DFT results

Task: estimate the r²SCAN result for the (100) surface of FeCoNi [I4mm] (3.7 Å film).
Answer: magnetization M 1.88 μ_B/atom

Task: estimate the AM05 result for Mn9Cu3C2N [No. 164].
Answer: magnetization M 1.27 μ_B/atom

Q: What does GGA-PBEsol give for the (110) surface plane of face-centered cubic nickel (slab thickness = 6.1 Å)?
A: The magnetization M is 0.67 μ_B/atom.

Task: estimate the GGA-PBE result for Fe3Co2Pd [No. 65].
Answer: magnetization M 2.09 μ_B/atom

Task: estimate the GGA-PBE result for the (100) surface plane of PtNi3 [No. 12] (slab thickness = 12.7 Å).
Answer: magnetization M 0.63 μ_B/atom

Q: What does GGA-PBE give for MnZnOTe [No. 156]?
A: The magnetization M is 1.25 μ_B/atom.

Q: What does LDA give for Cs2AgTiF6 [No. 225]?
A: The magnetization M is 0.09 μ_B/atom.

Task: estimate the r²SCAN result for the (001) surface plane of cobalt aluminide [No. 12] (slab thickness = 15.5 Å).
Answer: magnetization M 0.47 μ_B/atom

Task: estimate the GGA-PBEsol result for monoclinic Cr5Te8 [C2/m].
Answer: magnetization M 1.10 μ_B/atom
In the lab, CrTe1.6 (alloy, C2/m) shows a saturation moment per atom of 0.9231 μB (saturation magnetization).

Task: estimate the GGA-PBEsol result for the (110) surface plane of MnAu4 [No. 87] (slab thickness = 13.7 Å).
Answer: magnetization M 0.85 μ_B/atom

Task: estimate the GGA-PBEsol result for the (10-10) surface plane of CrMnTe2 [No. 164] (slab thickness = 7.1 Å).
Answer: magnetization M 1.85 μ_B/atom

Q: What does GGA-PBE give for the (110) surface plane of NaCr2S4 [No. 10] (slab thickness = 14.9 Å)?
A: The magnetization M is 0.71 μ_B/atom.